Q: What does PET-OMAD-S (machine-learned potential) give for AgAlPbSe4 [I-4, no. 82]?
A: The ΔHf is -0.3 eV atom⁻¹.

Q: What does PBEsol give for Ag3AsO4 [P-43n, no. 218] (P = 8 GPa)?
A: The average volume per atom is 13 Å³ per atom.
In the lab, Ag3AsO4 (P-43n) at ambient pressure shows a volume of 14.31 Å³/atom (diffraction).